Simulation summary

ordered Li2GeSe2.5S0.5 (P1, triclinic) by PBE => energy of formation -0.80 eV per atom
ordered Sn0.5Si0.5O2 (C2221, orthorhombic) by SevenNet-0+D3(BJ) (machine-learned potential) => energy of formation -2.12 eV per atom
ordered Hf0.75Ti0.25O2 (Immm, orthorhombic) by PBE (remark: doubtful: it includes the strain energy of another functional's geometry) => energy of formation -3.43 eV per atom
Co2NiSi6 (P-3m1, trigonal) by PBEsol => energy of formation -0.57 eV per atom
CoCu4 (C2/m, monoclinic) by PBEsol => energy of formation 0.10 eV per atom
Ta3Nb3CN5 (P4mm, tetragonal) by PET-OMat-S (machine-learned potential) => energy of formation -0.92 eV per atom
NbO2 (P63/mmc, hexagonal), two-dimensional crystal, 1L by PBE+D3(BJ) => energy of formation -2.15 eV per atom
Al6PSb5 (Pm, monoclinic) by RPBE (remark: doubtful: it includes the strain energy of another functional's geometry) => energy of formation -0.23 eV per atom
TiSnS4 (P2/m, monoclinic) by LDA (remark: doubtful: it includes the strain energy of another functional's geometry) => energy of formation -0.91 eV per atom
Mn2FeCoPd2Ni10 (I4/mmm) by PET-OMat-S (machine-learned potential) => energy of formation -0.08 eV per atom
CsYHgS3 (Cmcm, orthorhombic) by r²SCAN => energy of formation -1.52 eV per atom
Ir4PdPtNi2Si8 (Cm, monoclinic) by SevenNet-l3i5 (machine-learned potential) => energy of formation -0.63 eV per atom
W2S3Se (Pm), sheet, 1 layer by LDA (remark: doubtful: it includes the strain energy of another functional's geometry) => energy of formation -0.89 eV per atom
Mg2CdAg3 (P-3m1, trigonal) by PBE => energy of formation -0.20 eV per atom
ordered Ta0.5Nb0.5C (R-3m, rhombohedral) by PET-MAD-S 1.6 (machine-learned potential) => energy of formation -0.72 eV per atom
ordered Mo0.5W0.5O3 (P4mm, tetragonal) by PBEsol => energy of formation -2.09 eV per atom
vacancy-ordered double perovskite Rb2SnCl6 by PBEsol (remark: doubtful: it includes the strain energy of another functional's geometry) => energy of formation -1.54 eV per atom [experiment: formation enthalpy -1529 kJ/mol (powder, 298 K, solution calorimetry)]
scotlandite (PbSO3) by SevenNet-0 (machine-learned potential) => energy of formation -1.34 eV per atom [experiment: PbSO3 (phase not stated): formation enthalpy -669.9 kJ/mol (298 K)]
ordered BeSe0.75S0.25 (P-43m, cubic) by PET-OMAD-S (machine-learned potential) => energy of formation -0.88 eV per atom
Si5C3 (P-43m, cubic) by PBE (remark: doubtful: it includes the strain energy of another functional's geometry) => energy of formation 0.16 eV per atom
Cs3HBr2 (P-6m2, hexagonal) by PBE => energy of formation -1.26 eV per atom
VMoN2 (P-6m2, hexagonal) by PET-OMAD-S (machine-learned potential) => energy of formation -0.96 eV per atom
ThCu2Ge2 (I4/mmm, tetragonal) by r²SCAN (remark: doubtful: it includes the strain energy of another functional's geometry) => energy of formation -0.52 eV per atom
CaZn3Cu2 (Cmmm, orthorhombic) by MACE-MPA-0 (machine-learned potential) => energy of formation -0.22 eV per atom
TiSSe (R3m), sheet, 1 layer by PBE+D3(BJ) => energy of formation -1.03 eV per atom
ordered In0.5Ga0.5S0.5Se0.5 (R3m, rhombohedral) by PET-OMat-S+D3(BJ) (machine-learned potential) => energy of formation -0.56 eV per atom
ordered MgSnSi0.5Ge0.5O5 (Cm, monoclinic) by SevenNet-0 (machine-learned potential) => energy of formation -2.04 eV per atom
Ba2SrHfTi2O9 (Cmmm, orthorhombic) by PBEsol => energy of formation -3.33 eV per atom
GaAlO3 (R3, rhombohedral) by SevenNet-0 (machine-learned potential) => energy of formation -2.39 eV per atom
ZnInAl3 (P-1, triclinic) by PBE (remark: doubtful: it includes the strain energy of another functional's geometry) => energy of formation 0.13 eV per atom
FeRuZnGe (I4/mmm) by PET-OMat-S (machine-learned potential) => energy of formation 0.00 eV per atom
Mo2ZrTi2N5 (C2/m) by PET-OMAD-S (machine-learned potential) => energy of formation -1.31 eV per atom